NbTaN2 (space group No. 40), under biaxial strain of +1.6% in the (100) plane by MACE-MPA-0 (machine-learned potential) -> atomic volume 11.2 Å3/atom
InB3P4 (space group No. 160), external pressure of 3 GPa by GGA-PBE -> atomic volume 14.3 Å3/atom
PdCoRuSi6 (space group No. 44) by GGA-PBEsol -> atomic volume 14.2 Å3/atom
AlGaSb2 (space group No. 156) by r²SCAN -> atomic volume 29.2 Å3/atom
SnPb3S4 (space group No. 99) by LDA -> atomic volume 24.2 Å3/atom
CuNi3 (space group No. 139) by GGA-PBE -> atomic volume 11.1 Å3/atom
Li4NbO4 (space group I4/m) by GGA-PBE -> atomic volume 11.1 Å3/atom
AlGaAs2 (space group No. 156) by r²SCAN+D4 -> atomic volume 22.6 Å3/atom
CuSe (cupric selenide) (space group No. 216) by LDA -> atomic volume 19.5 Å3/atom; vs experiment: CuSe (P63/mmc): volume 19.31 Å³/atom (diffraction)
In2AsBr (space group No. 187) by rev-vdW-DF2 -> atomic volume 37.3 Å3/atom
InB2N3 (space group No. 42) by r²SCAN+rVV10 -> atomic volume 10.8 Å3/atom
GeWO5 (space group No. 38) by GGA-PBEsol -> atomic volume 12.4 Å3/atom